{"compound": "tetragonal AgNbO₃", "space_group": "P4/mbm, No. 127", "system": "-1% equibiaxial strain in (001)", "experimental value": "unstrained AgNbO3 (Pbcm): volume = 12.15 Å³/atom (292 K, diffraction)", "method": "PBEsol", "volume per atom [A^3/atom]": 11.7}
{"compound": "monoclinic Mo₂VZr", "space_group": "P2/m, No. 10", "method": "PBE", "volume per atom [A^3/atom]": 16.6}
{"compound": "ferroelectric LiO₃Ta", "space_group": "R3c, No. 161", "system": "+1.2% equibiaxial strain in (0001)", "experimental value": "unstrained LiO3Ta (R3c): volume = 10.56 Å³/atom (diffraction)", "method": "SevenNet-l3i5+D3(BJ) (machine-learned potential)", "volume per atom [A^3/atom]": 10.8}
{"compound": "trigonal LaO₃Y", "space_group": "P3m1, No. 156", "method": "MACE-MPA-0+D3(BJ) (machine-learned potential)", "volume per atom [A^3/atom]": 14.9}
{"compound": "Ga3As2Sb", "space_group": "P3m1", "method": "PBE", "volume per atom [A^3/atom]": 26.0}
{"compound": "tetragonal O₆SnSr₂Zr", "space_group": "I4/m, No. 87", "method": "rigid-ion Morse (force field)", "volume per atom [A^3/atom]": 13.7}
{"compound": "orthorhombic ordered Ba₀.₅Sr₀.₅TiO₃", "space_group": "Amm2, No. 38", "system": "uniaxial strain ∥ [100]: +1%", "method": "PET-MAD-S 1.6 (machine-learned potential)", "volume per atom [A^3/atom]": 12.5}
{"compound": "C15 Al₂Ca", "space_group": "Fd-3m, No. 227", "system": "+3% equibiaxial strain in (001)", "experimental value": "unstrained Al2Ca (Fd-3m): volume = 21.49 Å³/atom (diffraction)", "method": "PBEsol", "volume per atom [A^3/atom]": 21.8}
{"compound": "Co2PtCu4", "space_group": "R3m", "system": "-1.2% biaxial strain in the (0001) plane", "method": "PBEsol", "volume per atom [A^3/atom]": 11.7}
{"compound": "trigonal Al₅As₆Ga", "space_group": "P3m1, No. 156", "method": "PBEsol", "volume per atom [A^3/atom]": 22.9}
{"compound": "trigonal As₄IN", "space_group": "P3m1, No. 156", "method": "LDA", "volume per atom [A^3/atom]": 19.8}
{"compound": "orthorhombic Sb₂Se₃", "space_group": "Pnma, No. 62", "system": "uniaxial strain ∥ [010]: +3%", "experimental value": "unstrained Sb2Se3 (Pnma): volume = 26.92 Å³/atom (diffraction)", "method": "PBE+D3", "volume per atom [A^3/atom]": 28.5}
{"compound": "tetragonal GaInNSb", "space_group": "P4/mmm, No. 123", "method": "PBEsol", "volume per atom [A^3/atom]": 18.2}
{"compound": "tetragonal ordered Si₁.₅Ge₀.₅C", "space_group": "I-4m2, No. 119", "system": "-3% equibiaxial strain in (001)", "method": "PET-OMAD-S (machine-learned potential)", "volume per atom [A^3/atom]": 12.8}
{"compound": "trigonal CdMg₃O₆Zn₂", "space_group": "P3m1, No. 156", "method": "PBEsol", "volume per atom [A^3/atom]": 12.5}
{"compound": "tetragonal ordered AlAs₀.₅Sb₀.₅", "space_group": "P-4m2, No. 115", "system": "P-4m2-ordered", "method": "PBEsol", "volume per atom [A^3/atom]": 26.0}
{"compound": "orthorhombic O₂Zr", "space_group": "Pca2₁, No. 29", "system": "uniaxial strain ∥ [100]: +2.4%", "experimental value": "unstrained O2Zr (Pca21): volume = 11.28 Å³/atom (diffraction)", "method": "PBEsol", "volume per atom [A^3/atom]": 11.3}
{"compound": "EuAg3", "space_group": "Fm-3m", "method": "PET-OMat-S (machine-learned potential)", "volume per atom [A^3/atom]": 22.7}
{"compound": "TeSe5", "space_group": "C2", "method": "PET-OMAD-S+D3(BJ) (machine-learned potential)", "remark": "doubtful: it relaxed to a cell whose proportions differ from the given one's by over 8%", "volume per atom [A^3/atom]": 23.6}
{"compound": "tetragonal PdTi₂Zn", "space_group": "P4/mmm, No. 123", "system": "+2% equibiaxial strain in (001)", "method": "rSCAN", "volume per atom [A^3/atom]": 15.6}
{"compound": "monoclinic Ga₃NP₂", "space_group": "Cc, No. 9", "method": "PET-OMat-S (machine-learned potential)", "volume per atom [A^3/atom]": 17.3}
{"compound": "monoclinic CN₂Ti₃", "space_group": "P2₁/m, No. 11", "system": "-3% equibiaxial strain in (001)", "method": "LDA", "volume per atom [A^3/atom]": 8.9}
{"compound": "orthorhombic O₄TaV", "space_group": "Pmn2₁, No. 31", "method": "PBEsol", "volume per atom [A^3/atom]": 10.9}
{"compound": "monoclinic ordered GeSe₀.₈Te₀.₂", "space_group": "C2/m, No. 12", "system": "at 1.5 GPa", "method": "PET-OMat-S (machine-learned potential)", "volume per atom [A^3/atom]": 23.0}
{"compound": "Fe2VF9", "space_group": "P-3m1", "method": "PBE+U", "volume per atom [A^3/atom]": 14.9}
{"compound": "GaSb-I", "method": "PBE", "volume per atom [A^3/atom]": 30.0}
{"compound": "tetragonal NTaTi", "space_group": "P4/nmm, No. 129", "method": "PET-OMat-S (machine-learned potential)", "volume per atom [A^3/atom]": 12.9}
{"compound": "Sb", "space_group": "Pm-3m", "system": "at 8 GPa", "experimental value": "Sb (Pm-3m) at ambient pressure: volume = 31.55 Å³/atom (diffraction)", "method": "PBEsol", "volume per atom [A^3/atom]": 26.0}
{"compound": "CSi9", "space_group": "I-4m2", "method": "LDA", "volume per atom [A^3/atom]": 17.7}
{"compound": "ThSi2", "space_group": "P6/mmm", "experimental value": "volume = 19.35 Å³/atom (diffraction)", "method": "r²SCAN+SOC", "volume per atom [A^3/atom]": 20.4}
{"compound": "monoclinic GeSi₅", "space_group": "Cm, No. 8", "system": "+1.2% equibiaxial strain in (001)", "method": "Tersoff (force field)", "volume per atom [A^3/atom]": 22.7}
{"compound": "tetragonal Fe₂NiPt", "space_group": "P4mm, No. 99", "system": "uniaxial strain ∥ [001]: +1%", "method": "MACE-MPA-0 (machine-learned potential)", "volume per atom [A^3/atom]": 12.9}